Task: estimate the PET-OMat-S (machine-learned potential) result for Mn<sub>3</sub>S<sub>2</sub>Se in I-4m2, No. 119 (-3.6% (001) biaxial strain) (remark: not the ground state).
Answer: volume 23.0 A^3/atom

Task: estimate the PET-OMat-S (machine-learned potential) result for Sn<sub>2</sub>Si<sub>4</sub>C<sub>3</sub>Ge<sub>3</sub> in Cm, No. 8 (+2.4% (010) biaxial strain).
Answer: volume 17.8 A^3/atom

Task: estimate the GGA-PBE result for the strontium hafnium titanium oxide Sr<sub>3</sub>HfTi<sub>2</sub>O<sub>9</sub> in P4/mmm, No. 123 (+2% (001) biaxial strain).
Answer: ΔE vs. the undeformed cell 10.65 meV per atom and mean biaxial stress (tension positive) 6.463 GPa

Task: estimate the GGA-PBE result for ordered Ge<sub>0.25</sub>Si<sub>0.75</sub>O<sub>2</sub> in Pmmm, No. 47 (-1.5% strain along the [001] axis, no transverse cell relaxation).
Answer: CBM effective mass 0.42 m0

Q: What does PET-OMAD-S+D3(BJ) (machine-learned potential) give for BiSbSe<sub>3</sub> in R3m, No. 160?
A: The bulk elastic modulus is 49 GPa.

Q: What does PBEsol+D3(BJ) give for Na<sub>2</sub>HCl in R-3m, No. 166?
A: The Debye temperature from elastic constants is 370.1 K.

Experimentally, MgSiN2 (Pna21) has a static permittivity of 9.5 (powder).
Q: What does GGA-PBE give for MgSiN2 in P3m1?
A: The ε<sub>s</sub> is 9.7.

Task: estimate the r²SCAN result for PbBiFeTiO<sub>6</sub> in Imm2, No. 44 (+3% (001) biaxial strain).
Answer: magnetic moment per atom 0.50 μB per atom